Simulation summary

formula  space group  case  expt.  theory  remark  result
W2MnB2  P4/mbm  neutral B self-interstitial, periodic cell with 30 atoms  -  HSE06  not the ground state  density of states N(E) averaged over approximately E_F ± 0.4 eV 0.259 states/eV per atom; spin polarization near the Fermi level 9.63 %; net μ_spin per cell 17.61 μ_B; largest single-site spin moment (m_max) 3.265 μ_B
(100)-oriented Cd4ZnS4Te surface  I-4m2  8.3-Å-thick slab  -  HSE06  -  theoretical smallest direct gap 1.782 eV
(100)-oriented MgPd8 surface  I4/mmm  8.2-Å-thick slab  -  PET-OMat-S (machine-learned potential)  -  E_surf 1.57 J/m^2
Ti3Pt2NiGe3  P3m1  neutral vacant Ti site (next to 6 Ge, 3 Ni and 1 Pt), 36-atom cell, μ_i = μ_i(pure element)  -  rev-vdW-DF2  doubtful: it includes the strain energy of another functional's geometry  formation enthalpy 4.29 eV
BaSrTiSe4  P2_1/m  -  -  r²SCAN  -  theoretical largest eigenvalue gap in the neighborhood of the Fermi level 2.088 eV; theoretical gap between the highest occupied and lowest unoccupied levels 2.088 eV
Ba2SnTe3  P-3m1  -  -  r²SCAN  -  theoretical E_g 1.67 eV
(110)-oriented TiV2Ir surface  Ama2  9.8-Å-thick slab  -  MS0  -  density of states N(E) averaged over approximately E_F ± 0.2 eV 1.010 states/eV per atom
(11-20)-oriented YTlGeBr6 surface  P312  14.4-Å-thick slab  -  r²SCAN  -  EA 3.04 eV
MgCdZnO3  C2/m  -  -  HSE06  -  theoretical largest eigenvalue gap in the neighborhood of the Fermi level 2.235 eV; theoretical gap between the highest occupied and lowest unoccupied levels 2.235 eV
Cu5Sn  R32  -  -  PET-OMAD-S (machine-learned potential)  -  cell volume per atom 13.0 Å^3/atom
MgSc2Au4In  R-3m  neutral vacant In site, 32-atom cell, μ_i = μ_i(pure element)  -  HSE06  doubtful: it includes the strain energy of another functional's geometry  formation enthalpy 1.89 eV
Co2AuCuN  P4/mmm  -  -  PBEsol+DMFT  -  largest paramagnetic-state d-shell local moment at long times 1.025 μ_B; largest instantaneous d-shell moment m_inst 1.625 μ_B; quasiparticle mass renormalization 3.804
MnPd4Cu3Ni  Fmm2  -  -  r²SCAN  -  magnetization M 0.60 μB/atom
SrMg2Y  P4/mmm  (110) surface, 11.1 Å film  -  optB88-vdW  -  density of states N(E) averaged over approximately E_F ± 0.2 eV 1.077 states/eV per atom
In2PAs  P4/mmm  (110) surface, 11.1 Å film  -  r²SCAN  -  nearest-neighbor distance averaged over all atoms 2.734 Å; slab thickness between the outermost nuclei 8.751 Å; shortest interatomic distance 2.669 Å
(11-20)-oriented Cr2MoVN4 surface  P-6m2  5.5-Å-thick slab  -  GGA-PBEsol  -  density of states N(E) averaged over approximately E_F ± 0.2 eV 0.729 states/eV per atom
Hg3S2Se  Cmc21  (010) surface, 10.9 Å film  -  r²SCAN  -  theoretical smallest direct gap 0.752 eV
Ca5InSi2  Fmmm  neutral vacant In site, 32-atom cell, μ_i = μ_i(pure element)  -  HSE06  doubtful: it includes the strain energy of another functional's geometry  formation enthalpy 1.25 eV
BaNiSn2  R-3m  (11-20) surface, 4.3 Å film  -  HSE06  doubtful: it includes the strain energy of another functional's geometry  E_surf 0.70 J/m^2
LiLa2FeO6  R-3  -  -  PBEsol+U  not the ground state  largest single-site spin moment (m_max) 2.647 μ_B
(001)-oriented PdAsS surface  P2_13  5.9-Å-thick slab  -  PBEsol+DMFT  -  largest paramagnetic-state d-shell local moment at long times 0.034 μ_B; largest instantaneous d-shell moment m_inst 0.872 μ_B; quasiparticle mass renormalization 1.039
(100)-oriented In3P2As surface  Pmn2_1  10.5-Å-thick slab  -  LDA  -  ionization energy 5.19 eV
(001)-oriented Ru3Rh2CoAl6 surface  Immm  18.8-Å-thick slab  -  r²SCAN  -  vacuum work function 4.74 eV
Chevrel-phase SrMo6Se8  -  Cl on the Se site (3-fold site), 1 in every 16 substituted  -  LDA  doubtful: it includes the strain energy of another functional's geometry  substitutional energy -1.12 eV
Pt3In2  P63/mmc  Ta substituting for In (site 2 of 3), 1 in 16  -  SG4  -  density of states N(E) averaged over approximately E_F ± 0.4 eV 0.286 states/eV per atom
Mg3Pd12Al  P4/mmm  neutral Mg vacancy (site 1 of 2), 32-atom cell, from the pure elements  -  r2SCAN+rVV10  -  formation enthalpy 3.21 eV
Ca2Pd5PtAl4  Cmmm  -  -  r²SCAN  -  theoretical density 7.155 g cm⁻³; nearest-neighbor distance averaged over all atoms 2.649 Å; unit-cell edge length a 5.598 Å; cell length b 9.712 Å; c lattice constant 7.814 Å; average distance between Pt and its 8 nearest neighbours 2.667 Å
La2YAlO6  R-3  Ca substituting for Y, 1 in 4  -  SevenNet-l3i5+D3(BJ) (machine-learned potential)  -  substitutional energy 2.52 eV
Pt9Zn2In  P4/mmm  neutral vacant Pt site (site 2 of 4), periodic cell with 24 atoms  -  optPBE-vdW  -  density of states N(E) averaged over approximately E_F ± 0.4 eV 0.762 states/eV per atom
Ba2Sr7  P-3m1  neutral vacant Ba site, 36-atom simulation cell, Ba-rich chemical potentials  -  LDA  doubtful: it includes the strain energy of another functional's geometry  formation enthalpy 2.04 eV
BiB2O4F  P32  Ge substituting for B (next to 1 F and 3 O), 1 in 6  undoped BiB2O4F (P32): band gap 4.43 eV (powder, 295 K, UV-Vis diffuse reflectance)  TM  -  theoretical largest eigenvalue gap in the neighborhood of the Fermi level 1.468 eV; theoretical gap between the highest occupied and lowest unoccupied levels 0.397 eV
(10-10)-oriented hexagonal zirconium(II) oxide surface  -  16.7-Å-thick slab  -  HSE06  doubtful: it includes the strain energy of another functional's geometry  E_surf 2.53 J/m^2